PtTi (space group P4/nmm) was studied in PET-OMat-S (machine-learned potential), where its energy of formation equals -0.80 eV/atom.
Within DFT-PBEsol, Sc3AsS (space group P2_1/m) is found to have a density of states within about 0.2 eV of the Fermi level of 0.649 states/eV per atom.
Ga2BN3 (space group Imm2) (under 7.5 GPa pressure) was studied in GAM, where its lowest optical phonon at the zone centre (negative if imaginary) equals 156.7 cm⁻¹.
As measured, Cd (hcp, P63/mmc) at ambient pressure has a = 2.979, c = 5.616 Å (293 K) and a density of 8.64 g/cm³ (293 K). Within DFT-r2SCAN, hcp cadmium (space group P6_3/mmc) (under 4.5 GPa pressure) (remark: doubtful: the k-mesh, or the interpolation on it, may be too coarse) is found to have a lattice constant a of 2.982 Å, a lattice constant c of 5.232 Å, a density of 9.268 g/cm³, a mean distance to the nearest neighbour of 2.982 Å, a shortest distance from Cd to its first shell of neighbours of 2.982 Å and a longest distance from Cd to its first shell of neighbours of 3.132 Å.
Within DFT-PBEsol, scheelite SrWO4 (space group I41/a) is found to have a volume of 14.5 Å³/atom.
CaTa7O9 (space group P4/mmm) was studied in DFT-r2SCAN, where its density of states within about 0.4 eV of the Fermi level equals 0.196 states/eV per atom, its shear modulus (Hill average) equals 126.7 GPa, its Young's modulus (Hill average) equals 322.5 GPa, its elastic constant C11 equals 543.9 GPa, its elastic constant C12 equals 107.0 GPa and its elastic constant C13 equals 108.4 GPa.
Within DFT-r2SCAN, PtLaIn2 (space group Cmcm) (fixed Mg2LaPt cell) is found to have a calculated band gap of 0.00 eV.
When In2O3 (Ia-3) is measured, the formation enthalpy is -221.3 kcal/mol (298 K). indium oxide (In2O3) (space group Cmcm) was studied in DFT-r2SCAN, where its energy of formation equals -1.71 eV/atom.
Within EAM (force field), Ni3Fe3Cu2 (space group Cmmm) is found to have a volume of 11.5 Å³/atom.
Within DFT-HSE06, PdAg2O2 (space group Immm) (+2% (010) biaxial strain) is found to have a calculated band gap of 1.10 eV.
Measurements on SrRuO3 (Pnma) find a Debye temperature of 448 K (polycrystal, from elastic constants, speeds of sound). Within DFT-r2SCAN, SRO (SrRuO3) (space group P2_1/m) is found to have an elastic Debye temperature of 488.7 K.
Within DFT-r2SCAN, Ga2Sr3O6 (space group I4/mmm) is found to have a hole mass (harmonic mean over directions) of 1.120 m_e.
Within DFT-r2SCAN, LiAg9 (space group P4/m) (fixed Ag9Cu cell) is found to have a mean distance to the nearest neighbour of 2.852 Å and a mean distance from the Li site to its 12 nearest neighbours of 2.853 Å.
InCr5V6 (space group Immm) was studied in DFT-PBEsol, where its energy of formation equals 0.03 eV/atom.
Sc5C3N (space group P63mc) was studied in DFT-HSE06, where its calculated smallest direct gap equals 0.635 eV.
MnTe5F (space group P-1) was studied in PBEsol+DMFT, where its largest lasting moment of a d shell in the paramagnet equals 4.410 μB and its largest instantaneous moment of a d shell equals 4.466 μB.